Computed values

Q: What does SevenNet-0 (machine-learned potential) give for TaVN$_2$ (space group P-6m2) (remark: without LO-TO splitting)?
A: The ω$_{max}$(Γ) is 494 cm-1.

Task: estimate the MACE-MPA-0 (machine-learned potential) result for CoPdGe$_2$ (space group P2$_1$) (remark: without LO-TO splitting).
Answer: ω$_{max}$(Γ) 244 cm-1

Task: estimate the MACE-MPA-0 (machine-learned potential) result for Bi$_2$Sb$_2$Se$_3$Te$_3$ (space group C2/m) (remark: without LO-TO splitting).
Answer: ω$_{max}$(Γ) 177 cm-1

Q: What does DFT (PBE) give for Pt5PdSi3 (space group C2) (remark: without LO-TO splitting)?
A: The ω$_{max}$(Γ) is 340 cm-1.

Q: What does DFT (PBEsol) give for monoclinic NaSc2AgO4 (sodium scandium silver oxide) (space group C2/m) (remark: without LO-TO splitting)?
A: The ω$_{max}$(Γ) is 538 cm-1.

Experiment gives Sb2SeTe2 (rhombohedral tetradymite-type, R-3m) a highest zone-centre phonon of 168 cm⁻¹ (300 K, polarised micro-Raman).
Task: estimate the PET-MAD-S 1.6+D3(BJ) (machine-learned potential) result for Sb$_2$SeTe$_2$ (space group Cm) (remark: without LO-TO splitting).
Answer: ω$_{max}$(Γ) 188 cm-1

Task: estimate the DFT (PBEsol) result for In$_5$As$_2$Sb$_3$ (space group R3m) (remark: without LO-TO splitting).
Answer: ω$_{max}$(Γ) 205 cm-1

Q: What does DFT (PBE) give for Ni$_2$GeSi (space group Pmc2$_1$) (remark: without LO-TO splitting)?
A: The ω$_{max}$(Γ) is 365 cm-1.

Task: estimate the PET-OMAD-S (machine-learned potential) result for AgCu$_2$Sn (space group P2$_1$/m) (remark: without LO-TO splitting).
Answer: ω$_{max}$(Γ) 193 cm-1

Q: What does PET-OMat-S (machine-learned potential) give for FeCoNi$_2$ (space group Pmmm) (remark: without LO-TO splitting)?
A: The ω$_{max}$(Γ) is 272 cm-1.

Task: estimate the MACE-MPA-0 (machine-learned potential) result for HfTiN$_2$ (space group Pmmn) (remark: without LO-TO splitting).
Answer: ω$_{max}$(Γ) 600 cm-1

Task: estimate the PET-MAD-S 1.6+D3(BJ) (machine-learned potential) result for SrCaSbI (space group P4/mmm) (remark: without LO-TO splitting).
Answer: ω$_{max}$(Γ) 178 cm-1